Computed values

At the r²SCAN+rVV10 level, ReTeSe in F-43m shows a net spin moment of 0.00 Bohr magnetons per atom.

According to r²SCAN, C1 Sc3 in C2/m has an E_f of -0.40 eV/atom.

At the r²SCAN level, Al1 Ge3 Ni2 in P-4m2 shows a bulk modulus K of 127 GPa.

At the r²SCAN level, Be3 Te4 Zn1 in P-43m shows a computed band-gap energy of 2.26 eV.

When MgGeO3 (Pbca) is measured, the optical gap is 5.68 eV (polycrystal, 295 K, diffuse reflectance). When MgGeO3 (ilmenite, R-3) is measured, the density is 4.97 g/cm³. At the r²SCANh level, MgGeO3 in R3c shows a computed minimum direct band gap of 4.71 eV, a computed band gap with SOC of 4.62 eV, a density ρ of 5.15 g/cm³ and a formation energy with respect to competing phases of 80 meV per atom.

According to r²SCAN, SrPt(BO3)2 in R-3 has a bulk modulus K of 128 GPa.

At the r²SCAN level, Zr3Tc2Pd in P-3m1 (spin-orbit: if heavy) shows a 300 K resistivity of 8-nm-wide square nanowires from r2SCAN, corrected for spin-orbit interaction where applicable of 38.7 micro-ohm cm.

At the r²SCAN level, Mg2TeSe in P-4m2 shows an E_f of -1.24 eV/atom.

Experiment gives O5 V2 (Pmmn) a formation enthalpy of -1551 kJ/mol (powder, 298 K, standard enthalpy quoted from the CRC Handbook). According to HSE, O5 V2 in Pmmn has an E_f of -2.35 eV/atom.

At the the Bethe-Salpeter equation for an X-ray absorption spectrum (on r²SCAN's bands) level, double perovskite Sr2LuBiO6 (remark: at one of O's 3 sites) shows a X-ray absorption cross section at the first maximum of the oxygen K edge from the Bethe–Salpeter equation of 1.52 Mb.

At the r²SCAN level, Mn1 Te2 Zr6 in P-62m shows a bulk modulus K of 109 GPa.

According to r²SCAN, Pd2SbTe in P-6m2 (wavelength: 633, thickness: 10) has a color coordinate b* of 4, a chroma √(a*² + b*²) of 4, a solar absorptance of a flat surface of 29 %, a luminous transmittance in daylight (10 nm film) of 31 %, a photon-energy span of the hyperbolic band of 0.00 eV and a polarization contrast in reflectance at 633 nm of 8 points.

According to r²SCAN, the (20-21) surface of CaZnOSe in P63mc (remark: may be polar) has a surface energy γ of 0.68 J/m^2.

At the r²SCAN+U level, Co1 O6 Sr2 Te1 in P2_1/c shows a bulk modulus K of 139 GPa.

At the r²SCAN level, Au3 In4 Sr2(10-10) surface in P-62m shows a work function of 3.26 eV.

According to r²SCAN+rVV10, hexagonal LiI(21-30) surface has a surface energy γ of 0.22 J/m^2.